Computed values

According to r²SCAN+D4, an arsenic substitutional on tellurium (AsTe) in Be4Te3Se [#215] (1 in 12) has a calculated widest gap in the density of states around EF of 2.216 eV and a calculated energy gap between occupied and unoccupied states of 0.000 eV. According to PBE+D2, Ge4SSe3 [#6] has a calculated widest gap in the density of states around EF of 0.996 eV and a calculated energy gap between occupied and unoccupied states of 0.996 eV. Measurements on GeS0.25Se0.75 (alloy, Pnma) find a band gap of 1.27 eV (nanostructure, diffuse reflectance). According to r2SCAN, neutral interstitial copper (Cu_i) in Cr2F5 [#15] (28-atom cell) (remark: doubtful) has a calculated widest gap in the density of states around EF of 0.768 eV and a calculated energy gap between occupied and unoccupied states of 0.022 eV. According to PBE0, neutral interstitial hydrogen (H_i) in GaAl2N3 [#8] (24-atom cell) (remark: doubtful: the moment doesn't fit the electron count, so bands are partly filled on this k-mesh) has a calculated widest gap in the density of states around EF of 2.959 eV, a calculated energy gap between occupied and unoccupied states of 0.000 eV, a net μ_spin per cell of 0.750 μ_B and a largest single-site spin moment (m_max) of 0.212 μ_B. Measurements on GaAl2N3 (alloy, P63mc) find a band gap of 4.87 eV (film, optical transmittance and reflectance). According to PBEsol, InSc2N3 [#156] has a calculated widest gap in the density of states around EF of 1.759 eV and a calculated energy gap between occupied and unoccupied states of 1.759 eV. At the rev-vdW-DF2 level, a neutral O vacancy in H2MnO2 [C2/m] (30-atom cell) shows a calculated widest gap in the density of states around EF of 1.175 eV and a calculated energy gap between occupied and unoccupied states of 1.175 eV. At the LAK level, CuPt-ordered In2PAs [#160] shows a calculated widest gap in the density of states around EF of 0.959 eV and a calculated energy gap between occupied and unoccupied states of 0.959 eV. According to LDA, a neutral vacant bromine site (VBr) in FeOCl-type ZrNBr (24-atom cell) has a calculated widest gap in the density of states around EF of 1.755 eV and a calculated energy gap between occupied and unoccupied states of 0.000 eV. According to r²SCAN+rVV10, a lead substitutional on antimony (PbSb) in half-Heusler ZrCoSb (1 in 8) (remark: doubtful: the moment doesn't fit the electron count, so bands are partly filled on this k-mesh) has a calculated widest gap in the density of states around EF of 0.983 eV and a calculated energy gap between occupied and unoccupied states of 0.000 eV. At the PBEsol level, an arsenic substitutional on oxygen (AsO) (1-fold site) in CSiO4 [#109] (1 in 16) shows a calculated widest gap in the density of states around EF of 1.829 eV and a calculated energy gap between occupied and unoccupied states of 0.035 eV. At the optB86b-vdW level, Ga substituting for Si (site 8 of 9) in GeSi9 [Cm] (1 in 27) (remark: doubtful: the k-points may have missed a band edge, or a crossing of bands) shows a calculated widest gap in the density of states around EF of 0.578 eV and a calculated energy gap between occupied and unoccupied states of 0.000 eV. According to r²SCAN+D3(BJ), NbOI2 [#5] has a calculated widest gap in the density of states around EF of 1.085 eV and a calculated energy gap between occupied and unoccupied states of 1.085 eV. As measured, NbOI2 (C2) has an optical gap of 1.74 eV (nanostructure, 100 nm, optical absorption). At the HSE06 level, HfZr2TiO8 [#21] shows a calculated widest gap in the density of states around EF of 4.619 eV and a calculated energy gap between occupied and unoccupied states of 4.619 eV. According to PBEsol, a boron substitutional on silicon (BSi) (site 2 of 2) in SnGeSi2O8 [#1] (1 in 4) has a calculated widest gap in the density of states around EF of 2.691 eV and a calculated energy gap between occupied and unoccupied states of 0.296 eV. According to PBE0, a neutral vacant hafnium site (Va_Hf) (site 1 of 2) in AlHf2VO8 [#82] (24-atom cell) has a calculated widest gap in the density of states around EF of 1.144 eV, a calculated energy gap between occupied and unoccupied states of 0.000 eV, a net μ_spin per cell of 4 μ_B and a largest single-site spin moment (m_max) of 0.705 μ_B. According to PBE0@PBE, a neutral native aluminum interstitial (Al_i) in GaAlO3 [#148] (40-atom cell) has a calculated widest gap in the density of states around EF of 3.232 eV, a calculated energy gap between occupied and unoccupied states of 1.421 eV, a net μ_spin per cell of 1 μ_B and a largest single-site spin moment (m_max) of 0.185 μ_B. As measured, GaAlO3 (alloy, R-3c) has a band gap of 6.45 eV (film, XPS energy-loss onset). At the PBEsol0 level, neutral zinc on the magnesium site (ZnMg) (site 2 of 2) in Mg4ZnO5 [#166] (40-atom cell) shows a calculated widest gap in the density of states around EF of 5.882 eV and a calculated energy gap between occupied and unoccupied states of 5.882 eV. According to PBE0, an antimony substitutional on molybdenum (SbMo) in MoSSe [#164] (under -3% of biaxial strain in the (0001) plane (on the ordered crystal's own axes), 1 in 8) (remark: doubtful: the k-mesh, or the interpolation on it, may be too coarse) has a calculated widest gap in the density of states around EF of 0.914 eV, a calculated energy gap between occupied and unoccupied states of 0.914 eV, a net μ_spin per cell of 1 μ_B and a largest single-site spin moment (m_max) of 0.176 μ_B. In the lab, MoSSe (P3m1) shows an optical gap of 1.68 eV (film, 1 layer, photoluminescence). According to PBEsol, a neutral vacant zinc site (VZn) in Mg2ZnO3 [#71] (under +1.5% of biaxial strain in the (001) plane ({110} on the underlying cubic axes), 30-atom cell) has a calculated widest gap in the density of states around EF of 3.115 eV and a calculated energy gap between occupied and unoccupied states of 0.000 eV. At the PBE+D4 level, K2Ag2SeTe [#99] shows a calculated widest gap in the density of states around EF of 0.611 eV and a calculated energy gap between occupied and unoccupied states of 0.611 eV. According to PBE0, TiSiO4 [#187] has a calculated widest gap in the density of states around EF of 6.548 eV and a calculated energy gap between occupied and unoccupied states of 6.548 eV. According to GFN1-xTB (tight binding), a bismuth substitutional on silicon (BiSi) (site 4 of 7) in SnSi7C8 [#8] (7.14% Bi) has a calculated widest gap in the density of states around EF of 1.826 eV and a calculated energy gap between occupied and unoccupied states of 0.000 eV. According to LDA, a germanium substitutional on phosphorus (GeP) in Al2PAs [#115] (12.5% Ge) has a calculated widest gap in the density of states around EF of 1.113 eV and a calculated energy gap between occupied and unoccupied states of 0.000 eV. At the PBEsol level, an antimony substitutional on silicon (SbSi) (site 2 of 2) in 4H-SiC [#186] (1 in 16) shows a calculated widest gap in the density of states around EF of 1.935 eV and a calculated energy gap between occupied and unoccupied states of 0.000 eV. As measured, undoped SiC (4H, P63mc) has a band gap of 3.2 eV (300 K). According to r2SCAN, Pb2ZrTiO6 [#6] has a calculated widest gap in the density of states around EF of 2.734 eV and a calculated energy gap between occupied and unoccupied states of 2.734 eV. According to PBEsol, Nb substituting for Sn in SnGeSiN4 [Cc] (1 in 4) has a calculated widest gap in the density of states around EF of 1.538 eV and a calculated energy gap between occupied and unoccupied states of 0.000 eV. At the LDA level, a neutral vacant tellurium site (VTe) (next to 1 Mg and 3 Zn) in MgCd2Zn2Te5 [#8] (30-atom cell) shows a calculated widest gap in the density of states around EF of 0.868 eV and a calculated energy gap between occupied and unoccupied states of 0.868 eV. According to PBEsol, Si substituting for In in wurtzite InP [P63mc] (1 in 18) has a calculated widest gap in the density of states around EF of 0.656 eV and a calculated energy gap between occupied and unoccupied states of 0.000 eV. When InP (P63mc) is measured, the band gap is 1.42 eV (nanostructure, 300 K, photoluminescence). According to PBEsol+D3(BJ), Sb4Se3Te3 [#2] (remark: doubtful: the k-points may have missed a band edge, or a crossing of bands) has a calculated widest gap in the density of states around EF of 0.243 eV and a calculated energy gap between occupied and unoccupied states of 0.243 eV. Measurements on Sb2Se1.5Te1.5 (alloy) find an optical gap of 0.09 eV (optical properties). According to PBE, a carbon substitutional on nitrogen (CN) (site 4 of 6) in GaAlN2 [#8] (1 in 18) has a calculated widest gap in the density of states around EF of 2.399 eV and a calculated energy gap between occupied and unoccupied states of 0.000 eV. At the PBEsol+D3(BJ) level, InGa4P5 [#44] shows a calculated widest gap in the density of states around EF of 1.159 eV and a calculated energy gap between occupied and unoccupied states of 1.159 eV. At the HSE06@PBE level, neutral cadmium on the zinc site (CdZn) in Cd3ZnS4 [#1] (32-atom cell) shows a calculated widest gap in the density of states around EF of 2.319 eV and a calculated energy gap between occupied and unoccupied states of 2.319 eV.